First-principles data

According to DFT-r2SCAN, rock-salt LaTe in Fm-3m has an atomic volume of 34.2 Å3/atom. In the lab, LaTe (Fm-3m) shows a volume of 33.11 Å³/atom (diffraction).

At the DFT-PBEsol level, Zn2SeTe in P3m1 shows an atomic volume of 25.1 Å3/atom.

According to DFT-PBEsol, TaMoN2 in P3m1 (-0.5% uniaxial strain along [0001]) has an atomic volume of 10.2 Å3/atom.

At the DFT-PBE level, Au₃Ag₂In₂Bi₃ in C2/m shows an atomic volume of 25.4 Å3/atom.

According to PW91, ordered Sn₀.₇₅Ge₀.₂₅ in P4̄m2 ((001) in-plane biaxial strain of -1.6%) has an atomic volume of 32.9 Å3/atom.

According to DFT-PBE, SiZr₃O₈ in Pmm2 has an atomic volume of 11.3 Å3/atom.

At the PET-MAD-S 1.6 (machine-learned potential) level, rhombohedral double perovskite Ba₂BiTaO₆ ((0001) in-plane biaxial strain of -1%) shows an atomic volume of 15.6 Å3/atom.

According to GFN1-xTB (tight binding), rutile TiO₂ ((001) in-plane biaxial strain of +0.75%) has an atomic volume of 9.4 Å3/atom. Measurements on unstrained TiO2 (P42/mnm) find a volume of 10.41 Å³/atom (diffraction).

At the r2SCAN+rVV10 level, ScNb₂VB₄ in P1 shows an atomic volume of 11.1 Å3/atom.

At the DFT-PBEsol level, Ge₃As₄ in P6₃/m shows an atomic volume of 26.3 Å3/atom.

According to DFT-PBE, fluorite-type CoSi₂ in Fm3̄m (uniaxial strain ε = -1% along [111]) has an atomic volume of 12.8 Å3/atom. When unstrained CoSi2 (Fm-3m) is measured, the volume is 12.87 Å³/atom (diffraction).

At the PET-MAD-S 1.6 (machine-learned potential) level, ordered Ge₀.₅Si₀.₅C in I4̄2d shows an atomic volume of 11.1 Å3/atom.